Simulation summary

crystal & space group & functional & cell volume per atom [Å³ per atom] & observed \\
\hline
BiIn15Mo8O48 & Cmm2 & HSE06 & 12.3 & - \\
YMg2SbN4 & P2/c & r2SCAN+rVV10 & 11.6 & - \\
CsNd12Co12Si12 & Cmmm & r2SCAN+rVV10 & 22.3 & - \\
θ-tantalum nitride & P-6m2 & r2SCAN+rVV10 & 10.7 & volume = 10.78 Å³/atom (diffraction) \\
Ag7Nb8O24 & R3 & r2SCAN & 12.4 & - \\
Li2Mg2GeTe & R-3m & r2SCAN+rVV10 & 22.0 & - \\
KCuSnTe2 & Pnma & r2SCAN & 31.3 & - \\
alpha-quartz GeO2 & P3221 & r2SCAN & 13.6 & volume = 13.54 Å³/atom (298 K, diffraction) \\